Simulation summary

crystal; space group; case; theory; remark; volume [Å³ per atom]; experiment
LaPt2Sn; R-3m; -; DFT (r2SCAN); -; 22.7; -
Sn2Ge2SSe2Te; Pmm2; -; hybrid DFT (HSE06); -; 26.2; -
NiAs-type PtSn; P63/mmc; +0.8% biaxial strain in the (11-20) plane; DFT (PBEsol); -; 20.1; unstrained PtSn (P63/mmc): volume = 19.91 Å³/atom (diffraction)
CuCo; Pm-3m, no. 221; -; TM; -; 10.9; -
ScHfTi2N4; P2/m; -; SevenNet-l3i5 (machine-learned potential); -; 10.6; -
Cs6OTe2; P-3m1, no. 164; -; DFT (PBEsol); -; 41.0; -
Ruddlesden-Popper Fe2Sr3O6; -; -; rigid-ion Morse (force field); not the ground state; 13.9; -
InAl2N3; Cmc21; -; DFT (r2SCAN); -; 11.9; -
ordered GaAs0.5Sb0.5; Cm, no. 8; -; DFT (r2SCAN); -; 25.7; -
PdTa; P4/nmm, no. 129; +3% (001) biaxial strain; r²SCAN+rVV10; -; 16.8; -
α-SrSiO3; -; +1.2% (001) biaxial strain; DFT (PBEsol); -; 15.0; unstrained SrSiO3 (C2/c): volume = 14.92 Å³/atom (293 K, diffraction)
SnAuAg; F-43m, no. 216; -; DFT-LDA; -; 21.1; -